Simulation summary

compound & space group & experiment & method & V/N [Å³ per atom] \\
\hline
rubidium-intercalated graphite (RbC8) & - & - & r2SCAN+D3 & 13.2 \\
Heusler Co2MnGe & - & - & optB88-vdW & 11.7 \\
Cu2NiSn & Fm-3m & volume = 13.26 Å³/atom (diffraction) & PBE0 & 13.7 \\
Sn2P2S6 & Pc & volume = 22.86 Å³/atom (diffraction) & r2SCANh & 24.8 \\
tetragonal Ni3P & - & volume = 10.98 Å³/atom (diffraction) & LAK & 11.1 \\
rutile CrO2 & P42/mnm & volume = 9.50 Å³/atom (diffraction) & r2SCAN+D4 & 9.3 \\
monticellite (CaMgSiO4) & Pnma & volume = 12.20 Å³/atom (diffraction) & rVV10 & 12.4 \\
C15 GdPt2 & - & volume = 18.54 Å³/atom (diffraction) & vdW-DF3-opt2 & 18.8 \\
M'-YTaO4 & P2/c & volume = 12.25 Å³/atom (diffraction) & revPBE & 12.9 \\
schafarzikite (FeSb2O4) & - & volume = 15.58 Å³/atom (diffraction) & RPBE & 17.1 \\
Cs3As & P63cm, no. 185 & volume = 46.77 Å³/atom (293 K, diffraction) & DFT-HSE06 & 48.9 \\
NaAlGe & P4/nmm & volume = 21.46 Å³/atom (diffraction) & vdW-DF-cx & 21.3 \\
Ba2GdInTe5 & Cmc21, no. 36 & volume = 35.32 Å³/atom (153 K, diffraction) & BLYP & 40.8 \\
chalcopyrite CuAlSe2 & - & volume = 21.54 Å³/atom (diffraction) & DFT-r2SCAN & 21.6 \\
cubic spinel CdIn2O4 & - & volume = 13.75 Å³/atom (diffraction) & LAK & 14.3 \\
black orthorhombic CsPbI3 & - & volume = 44.51 Å³/atom (295 K, diffraction) & MS2 & 48.2 \\
LuAu2 & I4/mmm, no. 139 & - & vdW-DF-cx & 19.4 \\
alpha-TiAu & - & TiAu (Pm-3m): volume = 17.23 Å³/atom (diffraction) & optB88-vdW & 17.1 \\
ZnAl2O4 spinel & - & volume = 9.44 Å³/atom (diffraction) & vdW-DF2 & 10.1 \\
La3S4 & I-43d, no. 220 & volume = 23.52 Å³/atom (diffraction) & HSE06+D3 & 22.5 \\
CsTa3O6(SeO3)2 & P-3m1, no. 164 & volume = 15.47 Å³/atom (293 K, diffraction) & HSE06+D3 & 15.3 \\
CsCl-type TmAu & - & volume = 21.73 Å³/atom (diffraction) & r2SCAN+rVV10 & 21.5 \\
L21 Ni2HfAl & - & - & revTPSS & 13.6 \\
Tb4GaSbS9 & Aea2 & volume = 21.94 Å³/atom (293 K, diffraction) & B3LYP & 23.5 \\